DFT results

CuSbS4 (#15) was studied in r2SCAN+D4, where its orientationally averaged effective hole mass (harmonic average) equals 1.865 m_e.

AuIrS2 (R-3m) was studied in mBJ, where its orientationally averaged effective hole mass (harmonic average) equals 0.676 m_e.

Ga4P3As (P3m1) (+0.5% biaxial strain in the (11-20) plane) was studied in DFT-PBEsol (remark: doubtful), where its direction-averaged optical dielectric constant equals 11.01 and its static refractive index n(0) averaged over directions equals 3.318.

Within DFT-PBEsol, MoP2 (Cmc21) (-1% biaxial strain in the (100) plane) is found to have a density of states within about 0.2 eV of the Fermi energy of 0.172 states/eV per atom, a strain-induced change in total energy of 3.881 meV atom⁻¹ and an average in-plane normal stress (+ tensile, − compressive) of -4.381 GPa.

Within rVV10, Ag2Ga2SSe3 (#160) is found to have a density of states within about 0.2 eV of the Fermi energy of 0.707 states/eV per atom.

ordered Ti0.25Hf0.25Zr0.5 (#123) (in the unit cell of ScHfZr2) was studied in DFT (LDA), where its density of states within about 0.2 eV of the Fermi energy equals 1.724 states/eV per atom and its average Fermi velocity equals 3.516 10⁵ m/s.

C11b Cr2Al (under biaxial strain of -1.6% in the (110) plane) was studied in optB88-vdW, where its cell volume per atom equals 12.2 Å3/atom.

Within r2SCAN+SOC, TiMoGe4 (#12) is found to have an E_form of -0.18 eV atom⁻¹.

Within DFT-PBEsol, LaPtCu4 (#187) (in the unit cell of SrPtCu4) is found to have a density of states within about 0.2 eV of the Fermi energy of 0.482 states/eV per atom, a polarization-averaged intraband plasma energy of 4.226 eV, a bare in-plane plasma frequency ωp,ab of 3.514 eV, a ħω_p,c of 5.375 eV, a bulk resistivity × MFP, directional mean of 14.46 10⁻¹⁶ Ω m² and a resistivity–mean free path product in the basal plane of 18.69 10⁻¹⁶ Ω m².

Within DFT (r2SCAN), Ga3AlAs2Sb2 (Cmm2) (remark: without LO-TO splitting) is found to have a maximum zone-center phonon frequency (no LO-TO splitting) of 335 cm^-1.

Within WC, cadmium oxide (#225) (under biaxial strain of -1.2% in the (001) plane) is found to have a density of states within about 0.2 eV of the Fermi energy of 0.171 states/eV per atom and an average Fermi velocity of 2.323 10⁵ m/s.

TiRhAs (#216) was studied in DFT-PBEsol, where its orientationally averaged effective hole mass (harmonic average) equals 0.590 m_e, its modulus of rigidity (Hill average) equals 59.96 GPa, its Hill-averaged Young's modulus equals 161.3 GPa, its single-crystal elastic constant C11 equals 229.9 GPa and its single-crystal elastic constant C12 equals 145.3 GPa.

Within DFT-PBEsol, LiNiO2 (P21/c) is found to have an E_form of -1.34 eV atom⁻¹. In experiments on LiNiO2 (R-3m), the formation enthalpy is -593.2 kJ/mol (powder, 298 K, high-temperature oxide melt drop solution calorimetry).

Within r2SCAN+D3(BJ)-ATM, SrMgAgSi2 (#119) is found to have an E_form of -0.40 eV atom⁻¹.

Within DFT (r2SCAN), ordered SnSe0.75Te0.25 (#166) (under biaxial strain of +1.5% in the (0001) plane) is found to have a lowest zone-centre optic mode frequency (negative when imaginary) of -66.04 cm^-1.

SrMgZnIn2 (#119) was studied in hybrid DFT (HSE06), where its density of states within about 0.2 eV of the Fermi energy equals 0.404 states/eV per atom.

Within DFT (LDA), Sn3NO4F3 (#146) is found to have a computed minimum direct energy gap of 1.627 eV.

Within DFT (r2SCAN), InGa2AlP3N (Pmm2) is found to have a density of 4.335 g/cm³, a ⟨dNN⟩ of 2.216 angstrom, an a-axis length of 3.714 angstrom, a lattice constant b of 7.645 angstrom, a c-axis lattice parameter of 5.236 angstrom and an average distance between N and its 4 nearest neighbours of 2.052 angstrom.

Within r2SCAN-L, HgZn3S2Se2 (#35) is found to have a cell volume per atom of 22.9 Å3/atom.

Within DFT-PBEsol, Ca2Y2AgAuTe6 (#38) is found to have an electron effective mass of 0.47 m_e.

iridium was studied in DFT (LDA), where its cell volume per atom equals 13.8 Å3/atom. In experiments on it, the volume is 14.15 Å³/atom (diffraction).

Within DFT (r2SCAN), Fr2NbSeI3Cl2 (Cm) is found to have an average distance between each Cl atom and its closest neighbour of 2.476 angstrom and an average distance between each I atom and its closest neighbour of 2.848 angstrom.

Within DFT (r2SCAN), TaVIr2O8 (Immm) (-0.5% biaxial strain in the (001) plane) is found to have a cell volume per atom of 10.7 Å3/atom.

Within MACE-MPA-0 (machine-learned potential), Ca2PdSe (#166) is found to have a cell volume per atom of 26.5 Å3/atom.